- Hg2Li2SrP2 in R-3m: HSE calculated bandgap 0.00 eV
- monoclinic Br5RbZn2 in #5: DFT-LDA calculated minimum direct energy gap 3.137 eV
- Pd2Si in P63/mmc, at 10 GPa: vdW-DF near-Fermi-level density of states (DOS, window half-width ≈ 0.2 eV) 0.415 states/eV per atom
- orthorhombic GeO2 (germanium oxide) in #40: mBJ (remark: doubtful) harmonic mean of the directional hole effective masses 6.748 mₑ
- hexagonal AsBaK in #189: GGA-PBEsol (remark: without LO-TO splitting) highest-frequency Γ mode without LO–TO splitting 170 cm⁻¹
- rhombohedral CF2La2 in #166: r2SCAN+D3(BJ) calculated bandgap 1.03 eV
- hemusite (Cu6MoS8Sn), at 6 GPa: r²SCAN calculated minimum direct energy gap 1.014 eV
- cubic AlMg2NbO6 in #225: HSE calculated bandgap 3.16 eV
- UIr2Si2 in P4/nmm: PBEsol+SOC (remark: not the ground state) net magnetization 0.15 μB per atom
- Sn4Zn4Te3Se5 in Cmm2: DFT-LDA near-Fermi-level density of states (DOS, window half-width ≈ 0.4 eV) 0.122 states/eV per atom
- monoclinic La4PdPt3Si4 in #5, +2% (001) biaxial strain: mBEEF near-Fermi-level density of states (DOS, window half-width ≈ 0.4 eV) 0.598 states/eV per atom
- tetragonal Ga2VZn in #119: HSE calculated bandgap 0.00 eV
- TaHf6 in I4/mmm: PET-MAD-S 1.6 (machine-learned potential) mean atomic volume 21.8 A^3/atom
- β-CCuNS in #160, under uniaxial strain of +1.6% in the [11-20] direction: GGA-PBEsol (remark: doubtful) electron effective mass 1.44 mₑ
- hexagonal AuInNb in #194: PET-MAD-S 1.6 (machine-learned potential) (remark: without LO-TO splitting) highest-frequency Γ mode without LO–TO splitting 183 cm⁻¹
- tetragonal Cd5Sc4Zr in #123: r²SCAN a-axis length 3.508 Å, length of lattice vector c 17.68 Å, mass density 6.357 g/cm3, mean nearest-neighbour distance 3.038 Å
- rhombohedral CePt in #166: GGA-PBEsol mean atomic volume 18.7 A^3/atom [measured: CePt (Cmcm): volume 23.78 Å³/atom (diffraction)]
- triclinic Cl5LiSn2 in #1, +1% (001) biaxial strain: GGA-PBEsol strain-induced change in total energy 0.012 meV atom⁻¹, mean in-plane normal stress in the tension-positive convention 0.117 GPa
- Zr4Ir7Ge6 in Im-3m: r²SCAN calculated bandgap 0.00 eV
- PbHfS3 in R-3, on the lattice of BaHfS3: HSE12 calculated bandgap 2.24 eV
- orthorhombic HfNO2Y in #24, at 20 GPa: r²SCAN calculated bandgap 3.04 eV
- monoclinic BHfZr in #11, P21/m atomic arrangement with 54% mixed pairs: r²SCAN mean atomic volume 16.6 A^3/atom
- cubic PtV in #221: MACE-MPA-0 (machine-learned potential) formation energy from the elements -0.21 eV atom⁻¹
- tetragonal AuFe2NW in #123: LAK (remark: not the ground state) mean atomic volume 13.3 A^3/atom